Computed values

Formula; Space group; Case; Functional; Remark; ω_max(Γ) [1/cm]; expt.
TaNi2; I4/mmm; +0.75% biaxial strain in the (100) plane; MACE-MPA-0 (machine-learned potential); without LO-TO splitting; 210; -
SnGe2O6; C2/c; +1% biaxial strain in the (001) plane, other dimensions held; PET-MAD-S 1.6 (machine-learned potential); without LO-TO splitting; 962; -
2H-CuInO2; P63/mmc; -; PBE+D3(BJ); without LO-TO splitting; 695; CuInO2 (3-layer polytype, R-3m): highest zone-centre phonon = 678 cm⁻¹ (powder, Raman)
ZnMnS2; R3m; -; SevenNet-0 (machine-learned potential); "not the ground state; without LO-TO splitting"; 299; -
Ge7C; P-43m, cubic; -; DFT (PBEsol); without LO-TO splitting; 504; -
NaBaGaF6; P312; -; PET-MAD-S 1.6 (machine-learned potential); without LO-TO splitting; 531; -
cuprite cuprous oxide; -; -; DFT-LDA; without LO-TO splitting; 680; highest zone-centre phonon = 79 meV (Γ4- (Γ15-) mode)
Sn2GeSe6; P-31m, trigonal; +1.2% biaxial strain in the (0001) plane; rev-vdW-DF2; without LO-TO splitting; 239; -
Ag4Se3; R-3m, rhombohedral; -; PET-OMat-S (machine-learned potential); without LO-TO splitting; 121; -
ordered In0.75Ga0.25P; P-43m, cubic; -; DFT (PBE); without LO-TO splitting; 317; -
Al4PAsSb2; Cm, monoclinic; +1% biaxial strain in the (100) plane; MACE-MPA-0+D3(BJ) (machine-learned potential); without LO-TO splitting; 408; -
rock-salt TaC; Fm-3m; at 5 GPa; DFT (PBE); without LO-TO splitting; 556; -
SnHfO4; Cm, monoclinic; -; DFT (PBEsol); without LO-TO splitting; 854; -
PdCoSi4; P4/mmm; -; SevenNet-l3i5 (machine-learned potential); "doubtful: it relaxed to a cell whose proportions differ from the given one's by over 8%; without LO-TO splitting"; 380; -
L12 Cu3Au; -; -; DFT (PBEsol); without LO-TO splitting; 225; -
Ni2PdAu; I-4m2, tetragonal; -; EAM (force field); without LO-TO splitting; 213; -
PdNiCoPtSi8; R3m, rhombohedral; -; PET-OMat-S (machine-learned potential); without LO-TO splitting; 391; -
NiC6; P6/mmm, hexagonal; -; DFT (PBEsol); without LO-TO splitting; 1489; -
ScLuBiAlO6; R3; -; SevenNet-l3i5 (machine-learned potential); without LO-TO splitting; 653; -
BAl3Sb4; Amm2, orthorhombic; -; PET-MAD-S 1.6 (machine-learned potential); without LO-TO splitting; 467; -
GeSSe; P3m1, trigonal; -; r2SCAN+rVV10; without LO-TO splitting; 365; -
Al2InNP2; I-4m2, tetragonal; -; DFT-LDA; without LO-TO splitting; 490; -
Zn2HfSiO6; R3; -; SevenNet-l3i5 (machine-learned potential); without LO-TO splitting; 672; -
2H-copper scandium oxide; P6_3/mmc, hexagonal; -; PET-OMat-S (machine-learned potential); without LO-TO splitting; 719; -
Zn5MgO6; Cm, monoclinic; -; rigid-ion Morse (force field); without LO-TO splitting; 668; -
ordered Hg0.5Zn0.5Se; P3m1, trigonal; -1% uniaxial strain along [0001]; SevenNet-l3i5 (machine-learned potential); without LO-TO splitting; 190; -
SnSi2O6; C2, monoclinic; -1.5% uniaxial strain along [100]; rigid-ion Morse (force field); without LO-TO splitting; 1010; -
AlGaInP3; P3m1, trigonal; -; GFN1-xTB (tight binding); without LO-TO splitting; 379; -
fluorite-type cobalt disilicide; Fm-3m, cubic; at 5 GPa; r2SCAN meta-GGA; without LO-TO splitting; 367; -
anti-CdI2-type CTa2; -; -; DFT (PBE); without LO-TO splitting; 646; -
GaInPAs; P-4m2, tetragonal; -2.4% biaxial strain in the (110) plane; PET-OMat-S (machine-learned potential); without LO-TO splitting; 335; -
FeMnCr4B4; P4/m, tetragonal; -; SevenNet-l3i5 (machine-learned potential); without LO-TO splitting; 636; -